Calculated properties

HSE06 run on BaRhPO6 in P312 finished: calculated band gap Eg = 1.4 eV
HSE06 run on Ca2LaGaN in P4/mmm finished: calculated band gap Eg = 0.0 eV
r²SCAN+rVV10 run on MoOBr2I2 in C2/m, (001) plane strained biaxially by +0.75% finished: calculated band gap Eg = 0.0 eV
rVV10 run on LaHBrI in R3m finished: calculated band gap Eg = 3.1 eV
DD-RSH-CAM run on ordered In0.5Al0.5Sb in R3m finished: calculated band gap Eg = 0.8 eV
PBEsol run on KNi2Se2 in I4/mmm, 4 GPa finished: calculated band gap Eg = 0.0 eV [measured: KNi2Se2 (I4/mmm) at ambient pressure: band gap 0 eV (metallic, no gap)]
LDA run on CdSe in P3_221, in the unit cell of HgSe finished: calculated band gap Eg = 0.5 eV [measured: unstrained CdSe (hexagonal, P63mc): band gap 1.8 eV]
PBEsol run on ordered Ga0.75Al0.25P in P-43m finished: calculated band gap Eg = 1.5 eV
TASK run on Cs2LiSb in F-43m finished: calculated band gap Eg = 2.5 eV
HSE06 run on Ti4MoS5Se5 in P3m1 finished: calculated band gap Eg = 0.0 eV
LDA run on MoNiGa in I4mm, on the lattice of TaNiGa finished: calculated band gap Eg = 0.0 eV
GW (G0W0@PBE) run on CsTiO6I in P312 finished: calculated band gap Eg = 4.2 eV
LDA run on ordered Cd0.25Zn0.75S in Amm2, (001) plane strained biaxially by +1.6% finished: calculated band gap Eg = 1.6 eV [measured: Cd0.25Zn0.75S (alloy, P63mc): band gap 3.2 eV (film, optical absorption)]
HSE06 run on Zn2Cd2OTe3 in C2 finished: calculated band gap Eg = 0.9 eV
PBEsol run on Ba2CuO3 in Immm, (001) plane strained biaxially by +1.5% finished: calculated band gap Eg = 0.0 eV
WC run on PbHg2ZnTe4 in R3m, on the lattice of CdHg2ZnTe4 finished: calculated band gap Eg = 0.4 eV
HSE06 run on NaBHfO4 in I-4 finished: calculated band gap Eg = 5.8 eV
DD-r²SCANH run on thortveitite-type Sc2Si2O7, (001) plane strained biaxially by -1.2% finished: calculated band gap Eg = 8.1 eV
HSE06 run on B2PAs in Pmc2_1, (001) plane strained biaxially by -1.2% finished: calculated band gap Eg = 1.5 eV
r²SCAN run on RbAgCdTe2 in I-4m2 finished: calculated band gap Eg = 1.3 eV
LDA run on Rb2ZnCl4 in I4/mmm finished: calculated band gap Eg = 3.0 eV
PBEsol run on La3In2Ga in P-3m1, -0.75% [11-20] uniaxial strain finished: calculated band gap Eg = 0.0 eV
HSE06 run on two-layer pseudowollastonite (CaSiO3), -1.2% [001] uniaxial strain finished: calculated band gap Eg = 6.6 eV
r²SCAN+D3(BJ) run on ordered Zr0.5Ti0.5PtSi in P-4m2, (100) plane strained biaxially by -2.4% finished: calculated band gap Eg = 1.1 eV